Simulation summary

Ca2TeSeO6 in Pm; r2SCAN (remark: doubtful: it includes the strain energy of another functional's geometry); energy of formation: -2.03 eV/atom
tetragonal SbSe3 in No. 123; PBE (remark: doubtful); mean Fermi velocity: 10.53 10⁵ m/s
rhombohedral Li2PbTeO6 in No. 146; SevenNet-l3i5 (machine-learned potential); bulk modulus: 98 GPa
413 MAX phase Ti4AlN3, ε_biax = +2% in the (0001) plane; revTPSS; calculated band gap: 0.00 eV; vs measured: unstrained Ti4AlN3 (P63/mmc): band gap = 0 eV (a metal, no gap)
orthorhombic TaIrSi in No. 62; PET-OMAD-S (machine-learned potential); volume: 14.5 Å³/atom; vs measured: volume = 14.64 Å³/atom (diffraction)
zinc blende indium arsenide in No. 216; r2SCAN+D4 (remark: without LO-TO splitting); top optical phonon: 213 cm-1; vs measured: highest zone-centre phonon = 217 cm⁻¹ (at room temperature, by Raman scattering)
TaNbW2 in P2/m, +2% biaxial strain in the (001) plane; MACE-MPA-0 (machine-learned potential); energy relative to the unstrained cell: 13.89 meV/atom; mean in-plane stress, positive in tension: 6.526 GPa
Ru4Ge3Pb in R3; PBE; volume: 16.1 Å³/atom
trigonal Cd2AsCl in No. 156, ε_biax = -2.4% in the (0001) plane; PBE; lattice constant a: 4.400 Å; lattice constant c: 7.222 Å; density: 4.597 g/cm³; mean distance to the nearest neighbour: 2.624 Å; shortest distance from Cd to its first shell of neighbours: 2.561 Å; longest distance from Cd to its first shell of neighbours: 2.810 Å
trigonal CsLi3S2 in No. 164, ε_biax = -2% in the (0001) plane; GW (G0W0@LDA); calculated band gap: 4.45 eV
cubic IrIn6Sn2O8 in No. 225; SevenNet-0 (machine-learned potential); energy of formation: -1.28 eV/atom
hexagonal Ge3Si3N8 in No. 174, ε_biax = -0.75% in the (0001) plane; AM05 (remark: doubtful); hole mass (harmonic mean over directions): 8.890 m_e
rhombohedral ScInO3 in No. 161, ε_biax = -0.5% in the (10-10) plane; r2SCAN; volume: 12.2 Å³/atom
orthorhombic Na2NiVO4 in No. 74; r2SCAN; net moment: 0.38 μB/atom
monoclinic WVO4 in No. 10, under uniaxial strain of +1.5% in the [001] direction; PBE; volume: 10.8 Å³/atom
hexagonal Co2IrNiAs2 in No. 189; PET-OMat-S (machine-learned potential); energy of formation: -0.04 eV/atom
rhombohedral In2Ga2NAs3 in No. 160; r2SCAN+SOC (remark: doubtful: it includes the strain energy of another functional's geometry); energy of formation: -0.22 eV/atom
FePtNi2 in Fm-3m; EAM (force field) (remark: without LO-TO splitting); top optical phonon: 269 cm-1
trigonal Ga2AlP2Sb in No. 156; PBE; shear modulus (Hill average): 39.09 GPa; Young's modulus (Hill average): 97.47 GPa; elastic constant C11: 121.3 GPa; elastic constant C12: 38.67 GPa; elastic constant C13: 30.41 GPa; elastic constant C33: 135.8 GPa
GaSBr in Pmmn; LDA (remark: without LO-TO splitting); top optical phonon: 347 cm-1
monoclinic InGaTeSe in No. 10, under uniaxial strain of +0.8% in the [001] direction; PBE; density of states within about 0.4 eV of the Fermi level: 0.390 states/eV per atom; energy relative to the unstrained cell: 0.116 meV/atom; uniaxial stress, positive in tension: 0.268 GPa
monoclinic SiGe5 in No. 4; PBE0@PBE; calculated band gap: 1.66 eV
Pb8S3Se5 in C2/m; PET-MAD-S 1.6 (machine-learned potential); volume: 28.5 Å³/atom
perovskite KMgF3 in Pm-3m; PBEsol (remark: doubtful); hole mass (harmonic mean over directions): 2.455 m_e